Calculated properties

We ran DFT-HSE06 on Ni2B (space group I4/mcm) (at 4.5 GPa) (remark: without LO-TO splitting) and found that its highest optical phonon frequency at Γ is 476 cm⁻¹. We ran DFT-r2SCAN on FeCoB2 (space group Imm2) and found that its isotropic aggregate VS is 4.222 km s⁻¹ and its Debye temperature from elastic constants is 692.6 K. We ran DFT-r2SCAN on AlInHf2C (space group P4/mmm) and found that its electronic DOS in a window of about ±0.2 eV centered on the Fermi energy is 0.539 states/eV per atom, its Drude ħω_p (rms average over x, y and z) is 4.922 eV, its ωp (basal plane) is 4.796 eV, its intraband plasma energy for polarisation parallel to the c axis is 5.164 eV, its mean ρ0 × λ over crystal directions is 11.80 10⁻¹⁶ Ω m² and its basal-plane ρλ is 12.83 10⁻¹⁶ Ω m². We ran DFT-PBEsol on AuSbSn (space group F-43m) (remark: doubtful) and found that its electronic DOS in a window of about ±0.2 eV centered on the Fermi energy is 0.346 states/eV per atom. When Ni2ScBaSi2 (space group P4mm) is calculated with DFT-PBEsol, the ρ_calc is 5.056 g cm⁻³, the nearest-neighbor distance averaged over all atoms is 2.519 Å, the length of lattice vector a is 3.950 Å, the cell length c is 7.490 Å and the avg. NN distance at the Sc site (9 neighbors) is 2.799 Å. We ran DFT-r2SCAN on GaInZnS4 (space group I-4) and found that its lowest zone-center optical phonon frequency (negative if imaginary) is 91.58 cm⁻¹, its average electronic part of the relative permittivity is 5.538, its zero-frequency electronic refractive index (directional average) is 2.353 and its optical birefringence (extraordinary minus ordinary) is -0.032. We ran MACE-MPA-0+D3(BJ) (machine-learned potential) on ZnPdLa2O6 (space group R-3) and found that its E_form is -2.4 eV per atom. We ran DFT (LDA) on hcp Pd and found that its average volume per atom is 14 Å3/atom. As measured, Pd (Fm-3m) has a volume of 14.75 Å³/atom (diffraction). When TlKS3 (space group Cmc21) (+2.25% shear strain between [001] and [010]) is calculated with DFT-r2SCAN, the nearest-neighbor distance averaged over all atoms is 2.515 Å, the smallest first-neighbour distance of potassium is 3.138 Å and the longest K–X distance (X = first-shell neighbor) is 3.646 Å. We ran MS2 on Sc2ZrAlN (space group P4/mmm) and found that its electronic DOS in a window of about ±0.2 eV centered on the Fermi energy is 0.504 states/eV per atom. When CuNiZrSi2 (space group I-4m2) (-2.4% uniaxial strain along [100]) is calculated with DFT-HSE06, the average volume per atom is 14 Å3/atom. When Pd2LaGeSi (space group I4mm) is calculated with SevenNet-l3i5 (machine-learned potential), the B0 is 113 GPa. We ran DFT-r2SCAN on IrNaK2H6 (space group Fm-3m) (+1.6% biaxial strain in the (110) plane) and found that its lowest zone-center optical phonon frequency (negative if imaginary) is 115.3 cm⁻¹, its average electronic part of the relative permittivity is 3.203 and its zero-frequency electronic refractive index (directional average) is 1.790. When Li2O (space group Fm-3m) (+3% uniaxial strain along [001]) is calculated with rigid-ion Morse (force field), the lowest zone-center optical phonon frequency (negative if imaginary) is 468.2 cm⁻¹. We ran DFT-PBEsol on BaPdAsO6 (space group P312) (remark: without LO-TO splitting) and found that its highest optical phonon frequency at Γ is 663 cm⁻¹. We ran PET-OMat-S (machine-learned potential) on Mg3Ir2ZnSi2 (space group P3m1) and found that its average volume per atom is 16 Å3/atom.